Computed values

compound	space group	case	method	remark	result	observed
HfSc3Ge4Sb4	I4mm, No. 107	-	DFT-PBEsol	doubtful	electronic DOS in a window of about ±0.4 eV centered on the Fermi energy 0.548 states/eV per atom	-
VCl2I	Cmcm, No. 63	-	HSE12	-	net magnetic moment μ 0.50 μB/atom	-
Co2Pd4Ni5	C2/m	-	hybrid DFT (HSE06)	doubtful: the cells may be in different spin or electronic states, so their differences needn't come from the stated change	volume 13.2 Å³ per atom	-
ordered HfS1.5Se0.5	Pm, No. 6	freestanding sheet, 1 layer	r2SCAN+D3(BJ)	-	ionization potential (IP) 6.35 eV	-
TaIr2	I4_1/amd, No. 141	-	PET-OMat-S (machine-learned potential)	-	volume 15.5 Å³ per atom	-
Hf4Pd2Ag3Au3	I4mm	-	MACE-MPA-0 (machine-learned potential)	-	volume 18.3 Å³ per atom	-
Pd3PtZnCd	I4/mmm, No. 139	-	DFT-PBEsol	-	bulk modulus 178 GPa	-
BaMoO4	P2_1/m, No. 11	-	DFT-PBEsol	-	bulk modulus 39 GPa	BaMoO4 (scheelite, I41/a): bulk modulus = 56 GPa (high-pressure synchrotron powder X-ray diffraction)
trirutile WV2O6	-	In-for-W substitution, 1 in 4	DFT (r2SCAN)	doubtful	substitutional energy 1.81 eV	-
ordered InAs0.5Sb0.5	Cm, No. 8	-	hybrid DFT (HSE06)	doubtful: the k-mesh, or the interpolation on it, may be too coarse	calculated electronic gap between occupied and empty levels 0.079 eV	-
AgGaTeSe	I2_12_12_1, No. 24	-	SCAN	doubtful: it includes the strain energy of another functional's geometry	formation enthalpy -0.34 eV per atom	-
AgF2	I4/mcm	(101) surface, 6.1 Å film	MS0	doubtful: it includes the strain energy of another functional's geometry	surface energy σ 0.27 J/m²	-
Ra2TlTaO6	Fm-3m, No. 225	(110) face, 9.0 Å film	hybrid DFT (HSE06)	-	mean NN distance 2.165 Å; slab thickness between the outermost nuclei 8.545 Å; minimum distance between any two atoms 1.824 Å	-
Hf3Cu4Si4	C2/m, No. 12	-	DFT-PBEsol	-	electronic DOS in a window of about ±0.4 eV centered on the Fermi energy 0.393 states/eV per atom	-
Pb2CdS3	Immm, No. 71	(001) face, 12.1 Å film	MGGAC	-	calculated minimum direct band gap 1.914 eV	-
TaRu3Si2	P4/mmm, No. 123	neutral antisite Ta on the Ru sublattice (14-fold site), 24-atom cell, from the pure elements	r2SCAN+SOC	doubtful: it includes the strain energy of another functional's geometry	E_form 1.90 eV	-
orthorhombic NiGe	Pnma	(010) surface, 6.9 Å film	SevenNet-l3i5 (machine-learned potential)	-	surface energy σ 1.22 J/m²	-
HfZrAuAg	P4mm, No. 99	(110) face, 9.8 Å film	DFT-PBEsol	-	workfunction 4.29 eV	-
InAl2As2Sb	Pm, No. 6	Ti-for-In substitution (next to 3 As and 1 Sb), 1 in 4	DFT (LDA)	doubtful: it includes the strain energy of another functional's geometry	substitutional energy 0.33 eV	-
KAlS2	C2/c	(001) surface, 10.1 Å film	MS-PBEl	-	ionization potential (IP) 5.69 eV	-
WCr4Ga	F-43m, No. 216	Pb-for-Ga substitution, 1 in 4	DFT (r2SCAN)	-	lattice constant a 6.766 Å; average distance from the dopant site to its 16 nearest neighbors 2.874 Å; ΔV_atom/V_atom 2.294 %	-
InGa3As3Sb	Pm	neutral Sb-on-As antisite (next to 3 Ga and 1 In), 32-atom cell	DFT-PBEsol	-	calculated electronic gap between occupied and empty levels 0.000 eV	-
CsAgSe4	P212121	(100) surface, 8.6 Å film	PBEsol+D3(BJ)	-	ionization potential (IP) 4.14 eV	-
Ga2SSeTe	Cm, No. 8	(010) face, 7.8 Å film	r2SCAN+D3(BJ)-ATM+SOC	doubtful: it includes the strain energy of another functional's geometry	surface energy σ 0.39 J/m²	-
SrGa6	P4/mmm, No. 123	neutral B interstitial, 28-atom cell	HSEsol	-	electronic DOS in a window of about ±0.4 eV centered on the Fermi energy 0.257 states/eV per atom	-
CuAlTe2	I-42d	Re substituting for Al, 1 in 8	BLYP	-	substitutional energy 4.34 eV	-
Ti2TaZn	P4/mmm	-	DFT (r2SCAN)	-	formation enthalpy -0.08 eV per atom	-
In5AlP5As	Cm, No. 8	Sb-for-P substitution (site 1 of 5), 1 in 15	RS-DDH	-	calculated widest DOS gap near the Fermi level EF 1.256 eV; calculated electronic gap between occupied and empty levels 1.256 eV	-
LaPtSi2	C2/c, No. 15	Ge-for-Si substitution (3-fold site), 1 in 16	hybrid DFT (HSE06)	-	electronic DOS in a window of about ±0.4 eV centered on the Fermi energy 0.299 states/eV per atom	-
CaMg3O8	R-3, No. 148	-	hybrid DFT (HSE06)	-	energy of mixing ΔE_mix (reference states: MgO2 and CaO2, both in space group Pa-3) 16.45 meV per atom	-
Fe7Pt6Pd	P4/mmm, No. 123	Ru-for-Fe substitution (site 1 of 4), 14.3% Ru	DFT-PBEsol	-	lattice constant a 2.688 Å; unit-cell parameter c 26.14 Å; average distance from the dopant site to its 12 nearest neighbors 2.708 Å; ΔV_atom/V_atom 0.652 %	-
α-Ta2C	-	-	DFT-PBEsol	-	electronic DOS in a window of about ±0.4 eV centered on the Fermi energy 0.280 states/eV per atom; Voigt–Reuss–Hill shear modulus 149.5 GPa; Hill-averaged Young's modulus 379.1 GPa; c11 493.7 GPa; c12 168.4 GPa; c13 150.6 GPa	-